DFT results

| Formula | Symmetry | System | Functional | Remark | Result | experiment |
|---|---|---|---|---|---|---|
| rock-salt TiC | Fm-3m | - | SCAN | - | volume 10.1 Å³ per atom | volume 10.13 Å³/atom (diffraction) |
| La2CN2O2 | P-3m1 | - | PET-MAD-S 1.6 (machine-learned potential) | without LO-TO splitting | top optical phonon 2032 cm⁻¹ | - |
| ZrNbCN | P21/m | - | PET-OMat-S (machine-learned potential) | - | shear modulus (Hill average) 132.3 GPa; Young's modulus (Hill average) 336.8 GPa; Poisson's ratio (Hill average) 0.273; longitudinal speed of sound in a polycrystal 7.602 km/s; transverse speed of sound in a polycrystal 4.251 km/s; elastic Debye temperature 616.9 K | - |
| Rb2HOBr | P21/m | - | HSE06 | - | energy of formation -1.57 eV per atom | - |
| Nb4VW3Al4 intermetallic | P2/m | - | SCAN | doubtful: it includes the strain energy of another functional's geometry | energy of mixing from NbVAl and NbWAl in the Imma structure -8.251 meV/atom | - |
| niobium diphosphide (NbP2) | C2/m | +1% biaxial (001) strain at constant perpendicular cell length | AM05 | - | energy relative to the unstrained cell 3.488 meV/atom; mean in-plane stress, positive in tension 3.861 GPa | - |
| SnGe2SiO8 | P-4 | - | PBEsol | - | density 3.438 g/cm³; mean distance to the nearest neighbour 1.719 Å; lattice constant a 5.070 Å; lattice constant c 7.893 Å; mean distance from the O site to its 2 nearest neighbours 1.771 Å | - |
| cadmium zinc indium oxide CdZn2In2O6 | R3m | (11-20) plane strained biaxially by -3% | HSE06 | - | lowest optical phonon at the zone centre (negative if imaginary) 41.50 cm⁻¹ | - |